Calculations on cubic SrTiO3 in Pm-3m with HSE03 yield a theoretical band-gap energy of 3.03 eV. In experiments on SrTiO3 (Pm-3m), the band gap is 3.2 eV (powder, photoelectrochemical photocurrent spectrum).

With GGA-PBEsol, we obtain for In2PAs in Pmn21 a theoretical band-gap energy of 0.00 eV.

Calculations on InGaAsP in Pmm2 (1 + 1 superlattice) with GGA-PBEsol (remark: doubtful: the gap is so narrow that the bands may be crossed or inverted) yield a theoretical band-gap energy of 0.04 eV.

With PBEsol+D3, we obtain for GaAs (remark: doubtful: the gap is so narrow that the bands may be crossed or inverted) a theoretical band-gap energy of 0.11 eV. Measurements on it find a band gap of 1.4 eV (zincblende).

Calculations on CdMgZn2Se2S2 in Cmm2 (1 + 1 superlattice) with PBE0 yield a theoretical band-gap energy of 3.14 eV.

With r²SCAN, we obtain for HCdOBr in P63mc a theoretical band-gap energy of 2.25 eV.

Calculations on Cs2Na2TeS in P4mm (1 + 1 superlattice) with HSE yield a theoretical band-gap energy of 2.86 eV.

Calculations on HfSTe in C2/m with HSE yield a theoretical band-gap energy of 0.00 eV.